Within SevenNet-0+D3(BJ) (machine-learned potential), cubic GaN (+3.6% [110]/[001] shear strain) is found to have a strain-induced change in total energy of 5.894 meV/atom and a shearing stress of 4.564 GPa.

triclinic SiGeSe4O12 (P-1) was studied in PBEsol, where its ε∞ (isotropic average) equals 3.626 and its zero-frequency electronic refractive index (directional average) equals 1.904.

Lu2ZrN2 (R-3m) was studied in rVV10, where its cell volume per atom equals 16.1 Å³/atom.

CoIr3Sb4Te4 (R3) (-2.4% biaxial strain in the (0001) plane) was studied in PET-OMat-S (machine-learned potential) (remark: without LO-TO splitting), where its highest-frequency Γ mode without LO–TO splitting equals 236 cm⁻¹.

As measured, WIr (Pmma) has a volume of 14.78 Å³/atom (diffraction). Within optB88-vdW, B19 WIr is found to have a cell volume per atom of 15.2 Å³/atom.

cubic Cu3PS4 (P-43m) (constrained to the Cu3PSe4 lattice) was studied in rSCAN, where its density of states N(E) averaged over approximately EF ± 0.2 eV equals 0.184 states/eV per atom.

Within r²SCAN+rVV10, hexagonal TiCoSi (P-62m) is found to have an E_f of -0.76 eV per atom.

InNiSn (F-43m) was studied in HSEsol, where its elastic constant C44 equals 45.50 GPa, its ν_VRH equals 0.299, its polycrystalline longitudinal sound velocity equals 4.453 km s⁻¹, its transverse sound velocity vt of the polycrystalline aggregate equals 2.382 km s⁻¹ and its Debye temperature from elastic constants equals 297.8 K.